Computed values

Sr4V6O13 (I-43m, no. 217) by PBE+U => total magnetic moment per atom 0.52 Bohr magnetons per atom
VMoN2 (P-6m2, no. 187), biaxial ε∥ = +1%, (0001) plane by GGA-PBEsol => D(E) averaged from about 0.2 eV below to about 0.2 eV above EF 0.545 states/eV per atom, energy relative to the unstrained structure 3.946 meV/atom, average in-plane stress (tensile positive) 6.816 GPa
Cu3Au-type PdAu3 by DFT-LDA (remark: doubtful) => D(E) averaged from about 0.2 eV below to about 0.2 eV above EF 0.313 states/eV per atom
ordered Mo0.5W0.5O2 (Cmmm, no. 65) by GGA-PBE => cell volume per atom 11.2 Å^3/atom
BST50 (Pm, no. 6), under uniaxial strain of +1.5% in the [100] direction by LDA+U => electron effective mass 0.76 m_0
LiAuB2C2 (P-3m1) by PET-OMat-S (machine-learned potential) => bulk modulus 91 GPa
In2Ga2As3Sb (P3m1) by vdW-DF-cx => formation energy from the elements -0.15 eV per atom
Ga2AlPSb2 (P3m1), +2.25% biaxial strain in the (0001) plane by GGA-PBEsol => D(E) averaged from about 0.2 eV below to about 0.2 eV above EF 0.062 states/eV per atom, energy relative to the unstrained structure 9.370 meV/atom, average in-plane stress (tensile positive) 2.549 GPa
beta-silicon nitride, initialized in the P63 phase by PET-OMAD-S (machine-learned potential) => cell volume per atom 10.5 Å^3/atom [lab value: volume = 10.42 Å³/atom (diffraction)]
Ba2Sr2MoRuO8 (Amm2, no. 38) by SevenNet-l3i5 (machine-learned potential) => cell volume per atom 15.4 Å^3/atom
ZnAl (Cm, no. 8), biaxial ε∥ = -1%, (001) plane by GGA-PBEsol => D(E) averaged from about 0.2 eV below to about 0.2 eV above EF 0.320 states/eV per atom
AlBN2 (P-4m2, no. 115), biaxial ε∥ = -1%, (100) plane by PBEsol+D3 => cell volume per atom 7.9 Å^3/atom
Sc2TaNbO8 (P2, no. 3), under uniaxial strain of -2.25% in the [001] direction by SevenNet-0 (machine-learned potential) => cell volume per atom 11.9 Å^3/atom
ordered Si0.5Ge0.5 (R-3m, no. 166) by HSE06@PBE => calculated band gap Eg 0.97 eV [lab value: Si0.5Ge0.5 (alloy, amorphous): optical gap = 1.43 eV (film, hydrogenated a-Si,Ge:H, about 50 at.% Ge, magnetron sputtered, Tauc plot)]
ordered Hf0.5Ti0.5O2 (P-4m2, no. 115) by SCAN => cell volume per atom 10.3 Å^3/atom
Co4HfAl3 (Im-3m, no. 229) by PET-OMat-S (machine-learned potential) => bulk modulus 166 GPa
LaBi2RuO6 (R3, no. 146) by GGA-PBE => D(E) averaged from about 0.2 eV below to about 0.2 eV above EF 0.505 states/eV per atom, spin polarization near the Fermi level -98.09 %, maximum spin magnetic moment on a single atom 0.768 μ_B
Cs2AgYCl6 (Fm-3m), +3% uniaxial strain along [001] by GGA-PBEsol => reciprocal of the direction-averaged inverse hole effective mass 0.807 m_0, energy relative to the unstrained structure 2.062 meV/atom, uniaxial stress (tension positive) 0.767 GPa
ZrPtGe (F-43m, no. 216) by PET-MAD-S 1.6 (machine-learned potential) => G_VRH 52.71 GPa, Hill Young's modulus EH 140.8 GPa, single-crystal elastic constant C11 193.8 GPa, single-crystal elastic constant C12 117.2 GPa, single-crystal elastic constant C44 65.28 GPa, Poisson's ratio from the Hill-averaged bulk and shear moduli 0.336
Ag4Sn (Ccce, no. 68) by TPSS => D(E) averaged from about 0.2 eV below to about 0.2 eV above EF 0.379 states/eV per atom
orthorhombic silicon disulfide by PBE+D3(BJ) => total (electronic + ionic) dielectric constant 5.5
Be2RuPt (P4/mmm), at 8 GPa by GGA-PBEsol => calculated band gap Eg 0.00 eV
MoGaAs (I4mm, no. 107), biaxial ε∥ = -1.6%, (110) plane by GGA-PBEsol => strain perpendicular to the (110) plane 0.609 %
ScGaO3 (Pnma) by GGA-PBE => a-axis lattice constant 5.381 Å, b-axis lattice constant 7.644 Å, c lattice constant 5.066 Å, density 5.185 g cm⁻³, ⟨dNN⟩ 2.006 Å
Al2AgCu (P-6m2, no. 187) by DFT-LDA => cell volume per atom 14.3 Å^3/atom
SnGeSb4Te8 (Cm, no. 8) by PET-OMAD-S (machine-learned potential) (remark: without LO-TO splitting) => highest optical phonon frequency at Γ 158 cm^-1
carbon (R-3m, no. 166), under uniaxial strain of +1% in the [11-20] direction by DFT-LDA => lowest q = 0 optical phonon frequency ν_opt (minus sign if imaginary) 21.50 cm^-1
NbMoTiVSi4 (Pmm2) by DFT-LDA => cell volume per atom 14.2 Å^3/atom
YSc2In3N6 (C2/m, no. 12) by GGA-PBEsol => formation energy from the elements -0.88 eV per atom
hexagonal GST-147 by rev-vdW-DF2 (remark: doubtful: the gap is so narrow that the bands may be crossed or inverted) => calculated minimum direct band gap 0.113 eV
NiFe9 (P-6m2) by LAK => D(E) averaged from about 0.2 eV below to about 0.2 eV above EF 1.007 states/eV per atom, spin polarization near the Fermi level -77.12 %, maximum spin magnetic moment on a single atom 2.856 μ_B [lab value: Fe0.9Ni0.1 (alloy, Im-3m): ordered moment = 2.41 μB (polycrystal, for Fe, 298 K, disordered, neutron scattering)]
Ti2CuAl (P4/mmm, no. 123) by GGA-PBEsol => formation energy from the elements -0.24 eV per atom